DFT results

DFT (PBE) gives TiO2(B) (C2/m) a formation energy of -3.03 eV/atom. In the lab, TiO2 (phase not stated) shows a formation enthalpy of -944 kJ/mol (298 K).
rev-vdW-DF2 predicts that Pb substituting for Sb (next to 3 Se and 3 Te) in Sb2SeTe2 (R3m) (1 in 14) has a theoretical widest gap near the Fermi level of 0.286 eV and a theoretical gap between filled and empty levels of 0.000 eV. In experiments on undoped Sb2SeTe2 (alloy, R-3m), the band gap is 0.24 eV (300 K, infrared transmission).
PW91 predicts that EuZn₃ (No. 225) (remark: doubtful) has a density of states within about 0.2 eV of the Fermi level of 0.734 states/eV per atom and a spin polarisation near the Fermi level of 59.25 %.
DFT (PBEsol) gives In substituting for Sn in a sheet of ZrSnSe4 (1 in 6) a lattice constant a of 3.738 Å, a lattice constant b of 6.619 Å, a height between the outermost atoms of 3.338 Å, a mean distance from the doped site to its 6 nearest neighbours of 2.767 Å and a change in area per atom of -0.365 %.
DFT (PBEsol) predicts that a neutral vacancy on the As sublattice (site 1 of 2) in CsAsSe₂ (No. 14) (32-atom cell) (remark: doubtful) has a net spin moment of the cell of 0.334 μB and a largest spin moment on one atom of 0.085 μB.
DFT (PBE) gives a neutral vacancy on the Nb sublattice (next to 3 S and 3 Se) in Nb₂S₃Se (No. 156) (24-atom cell) (remark: doubtful) a density of states within about 0.4 eV of the Fermi level of 0.540 states/eV per atom.
PET-OMat-S (machine-learned potential) predicts that neutral Sb on the Ga site in In₂GaAlSb₄ (No. 115) (32-atom cell, from the pure elements) has a formation energy of 1.23 eV.
PET-MAD-S 1.6 (machine-learned potential) gives the (110) surface of LiAsSe2 (C2/m) (16.3 Å film) a surface energy of 0.14 J/m2.
DFT (PBEsol) predicts that KLaHf₂O₆ (No. 44) (remark: doubtful: it includes the strain energy of another functional's geometry) has a formation energy of -3.41 eV/atom.
PBE+D3(BJ) gives a neutral vacancy on the Ta sublattice in TaMoS₂Se₂ (No. 187) (24-atom cell) a mean outward shift of the defect site's first shell of neighbours of 0.042 Å and a largest shift of a host atom of 0.077 Å.
DFT (r2SCAN) predicts that LiAgCl₂ (No. 59) has a mean electronic relative permittivity of 3.656 and a long-wavelength refractive index (mean over directions) of 1.912.
r²SCAN+rVV10 gives a (100)-oriented surface of ThOSe (No. 129) (8.0 Å film) an ionization energy of 4.88 eV.
DFT (PBEsol) predicts that a neutral vacancy on the W sublattice (site 2 of 2) in WSiC₂ (No. 156) (32-atom cell, from the pure elements) has a formation energy of 2.83 eV.
DFT (r2SCAN) predicts that the (11-20) surface of In2PAs (R3m) (6.4 Å film) has an electron affinity of 4.42 eV.
DFT (PBEsol) gives Cd₂Al₃GaS₈ (No. 5) an energy of mixing from CdGa2S4 and CdAl2S4 in the I-4 structure of 0.309 meV/atom.
DFT (PBE) gives a (11-20)-oriented surface of AgCuAl (No. 160) (7.2 Å film) a surface energy of 0.92 J/m2.
DFT (r2SCAN) gives a neutral vacancy on the Cd sublattice in MgCdTe₂ (No. 156) (36-atom cell) (remark: doubtful: the moment doesn't fit the electron count, so bands are partly filled on this k-mesh) a theoretical widest gap near the Fermi level of 1.739 eV and a theoretical gap between filled and empty levels of 0.000 eV.
optB88-vdW predicts that As₂Te₃ (No. 12) (remark: doubtful: the k-points may have missed a band edge, or a crossing of bands) has a theoretical widest gap near the Fermi level of 0.327 eV and a theoretical gap between filled and empty levels of 0.327 eV. Experiment gives As2Te3 (C2/m) a band gap of 1.0 eV (monoclinic, 0 K).
MACE-MPA-0 (machine-learned potential) predicts that a (0001)-oriented surface of hcp Co (No. 194) (8.0 Å film) has a surface energy of 2.27 J/m2. Measurements on Co (β (HCP), P63/mmc) find a mean surface energy of 2.1 J/m².
DFT (PBE) predicts that a (10-10)-oriented surface of InAlN₂ (No. 166) (5.4 Å film) (remark: doubtful) has a work function of 4.22 eV.
PBE+D3(BJ) predicts that a (10-10)-oriented surface of LuF₃ (No. 164) (13.2 Å film) has a theoretical band gap of 6.81 eV.
optB86b-vdW predicts that a (100)-oriented surface of Lu₂Pd₂In (No. 127) (11.3 Å film) has a work function of 3.55 eV.
PET-OMAD-S (machine-learned potential) gives ZrHfN₂ (No. 123) a volume of 11.6 Å³/atom.
DFT (PBE) predicts that a slab cut parallel to the (100) plane of Fe₂Ni₃ (about 7 Å thick ({211} on the underlying cubic axes), with Pd for the outermost Ni) has a mean distance to the nearest neighbour of 2.471 Å, a height between the outermost atoms of 6.759 Å and a distance from a replaced site to the nearest atom of the rest of the film of 2.601 Å.
DFT (PBEsol) predicts that a (0001)-oriented surface of Cu₃Sn (No. 194) (8.5 Å film) has a density of states within about 0.2 eV of the Fermi level of 0.284 states/eV per atom.
DFT (PBEsol) gives N substituting for O (3-fold site) in Zr2HfGeO8 (I-4) (1 in 16) a substitution energy of 5.32 eV.
PBE+D3(BJ) predicts that a neutral Br-on-P antisite in TiPBr (P3m1) (27-atom cell, from the pure elements) has a formation energy of -1.14 eV.
DFT (PBEsol) gives a (10-10)-oriented surface of w-BN (No. 186) (11.1 Å film) a theoretical smallest direct gap of 4.584 eV. As measured, BN (hexagonal (h-BN), P63/mmc) has a smallest direct gap of 6.4 eV (film, 300 K, photocurrent spectroscopy).
DFT (PBEsol) predicts that a (100)-oriented surface of HfVO₄ (No. 4) (14.4 Å film) has a mean distance to the nearest neighbour of 1.924 Å, a distance between the film's outermost nuclei of 14.07 Å and a shortest distance between two atoms of 1.721 Å.
DFT (PBEsol) predicts that MgCdZn₂O₄ (No. 160) has a lattice constant a of 3.291 Å and a lattice constant c of 32.85 Å.
AM05 gives a neutral vacancy on the C sublattice (next to 3 Hf and 3 Zr) in Hf₂Zr₂C₃N (No. 166) (32-atom cell, from the pure elements) (remark: doubtful: it includes the strain energy of another functional's geometry) a formation energy of 1.91 eV.
HSE06@PBE predicts that a two-dimensional crystal of Mo₃Se₅S has a theoretical band gap of 1.98 eV.